Simulation summary

Crystal	Space group	Case	Method	Computed band gap [eV]	experiment
ScIn2GaN4	P3m1	at 2.5 GPa	HSE	1.89	-
AlGaB4N6	Pm	-	GLLB-SC	4.92	-
TiMnS4	P21/c, #14	-	HSE	0.00	-
MgGeO3	P4mm, #99	-	PBE0@PBE	3.81	MgGeO3 (Pbca): optical gap 5.68 eV (polycrystal, 295 K, diffuse reflectance)